{"formula": "(110) CaCl2 surface", "sg": "Fm-3m", "case": "4.7 Å film", "xc": "HSEsol", "calculated Eg^dir [eV]": 5.962, "observed": "bulk CaCl2 (Pnnm): band gap 10.5 eV (single crystal, XPS and quantum yield)"}
{"formula": "Ga2AlAs2Sb", "sg": "P3m1", "case": "(11-20) surface, 10.3 Å film", "xc": "LDA", "calculated Eg^dir [eV]": 0.956}
{"formula": "Au2O3", "sg": "Fdd2", "case": "(010) surface, 12.8 Å film", "xc": "PBE", "calculated Eg^dir [eV]": 0.295}
{"formula": "(100) ferroelectric orthorhombic ZrO2 surface", "case": "5.3 Å film", "xc": "HSE06@PBE", "calculated Eg^dir [eV]": 5.632, "observed": "bulk ZrO2 (monoclinic, P21/c): smallest direct gap 5.3 eV (electron energy loss spectroscopy)"}